Computed values

When hexagonal W2GeSi (P-6m2) is calculated with PET-OMat-S (machine-learned potential), the volume per atom is 15.5 Å3/atom.

When the (110) rock-salt BaS surface (Fm-3m) (film thickness 17.8 Å) is calculated with GGA-PBE (remark: doubtful: it includes the strain energy of another functional's geometry), the specific surface energy is 0.68 J/m2.

When monoclinic HfZrN2 (C2/m) is calculated with PET-OMAD-S (machine-learned potential), the E_f is -1.96 eV atom⁻¹.

When a two-dimensional structure of monoclinic SbBr3 (C2/m) (1 monolayer) is calculated with PBE+D3, the computed direct gap Eg,dir is 2.657 eV.

Experiment gives GeO2 (P42/mnm) a band gap of 4.6 eV (rutile, single crystal, spectroscopic ellipsometry). We ran HSE on rutile GeO2 and found that its computed widest gap in the density of states around EF is 3.551 eV and its computed energy separation between the highest filled and lowest empty states is 3.551 eV.

We ran r²SCAN on Bi replacing Hf (Bi_Hf) (site 2 of 4) in monoclinic Hf4TiC2N3 (Cm) (1 of 12 replaced) and found that its ΔE_sub is 8.51 eV.

When the (110) zinc-blende SiGe surface (H-terminated 5.9 Å slab) is calculated with r²SCANh, the conduction band minimum below the vacuum level is 2.89 eV.

When monoclinic Al2Ga2PBi2Sb (C2) is calculated with PET-MAD-S 1.6 (machine-learned potential), the bulk modulus K is 52 GPa.

We ran RPBE on the (11-20) rhombohedral CaPbTe2 surface (R-3m) (film thickness 6.8 Å) and found that its ionization potential is 4.04 eV.

When the (010) orthorhombic InGaN2 surface (Pmc2_1) (film thickness 11.7 Å) is calculated with PW91, the ionization potential is 5.00 eV.

When the (11-20) surface of Ni2SbAs (P-6m2) (7.5 Å film) is calculated with GGA-PBEsol, the workfunction is 4.81 eV.

We ran PET-OMat-S+D3(BJ) (machine-learned potential) on a sheet of Bi2Sb2Se3STe2 (Pm) (1 layer) and found that its energy of cleavage is 0.36 J/m2.

We ran LDA on a two-dimensional structure of rhombohedral ZrSSe (R3m) (1 monolayer) (remark: doubtful: it includes the strain energy of another functional's geometry) and found that its E_f is -1.31 eV atom⁻¹.

Experimentally, PbSe (Fm-3m) has an electron affinity of 4.2 eV. When a sheet of PbSe (Cmcm) (3 layers) is calculated with rev-vdW-DF2, the conduction band minimum below the vacuum level is 3.67 eV.

When the (100) CsAuBr3 perovskite surface (I4/mmm) (film thickness 15.9 Å) is calculated with revTPSS (remark: doubtful: it includes the strain energy of another functional's geometry), the specific surface energy is 0.09 J/m2.

We ran PET-OMAD-S (machine-learned potential) on rhombohedral Hf2Zr2WC5 (R-3m) and found that its Hill-averaged shear modulus GH is 170.6 GPa, its VRH-averaged elastic modulus E is 416.7 GPa, its c11 is 467.4 GPa, its c12 is 130.2 GPa, its c13 is 151.2 GPa and its c33 is 440.5 GPa.

When a neutral Sc-on-Ta antisite in ScTaO4 (Cmmm) (24-atom cell) is calculated with GGA-PBE, the average outward breathing displacement of the defect's nearest neighbours is 0.101 Å and the maximum displacement of a host atom from its unrelaxed position is 0.127 Å.

We ran MACE-MPA-0 (machine-learned potential) on a neutral Ti-on-Zr antisite in ZrTi2N3 (I4/mmm) (30-atom cell, from the pure elements) and found that its E_f is -0.12 eV.

When the (100) monoclinic Sc3Al2N5 surface (C2/m) (film thickness 8.8 Å) is calculated with GGA-PBEsol, the conduction band minimum below the vacuum level is 3.07 eV.

We ran WC on orthorhombic Ga3PN2 (Cmc2_1) (remark: doubtful: it includes the strain energy of another functional's geometry) and found that its E_f is -0.51 eV atom⁻¹.

When C replacing N (C_N) (site 3 of 3) in trigonal Ga5AlN6 (P31m) (x_C = 16.7%) is calculated with GGA-PBEsol, the computed widest gap in the density of states around EF is 2.214 eV and the computed energy separation between the highest filled and lowest empty states is 0.000 eV.

We ran rev-vdW-DF2 on a two-dimensional structure of rhombohedral TiSn2Se6 (R-3) (1 monolayer) and found that its computed Eg is 0.00 eV.

We ran GGA-PBEsol on orthorhombic LaGeSi (F222) and found that its DOS within ~0.4 eV of EF is 0.469 states/eV per atom.

We ran optB86b-vdW on Hg replacing Au (Hg_Au) in hexagonal PtAu (P-6m2) (1 of 18 replaced) and found that its DOS within ~0.4 eV of EF is 0.548 states/eV per atom.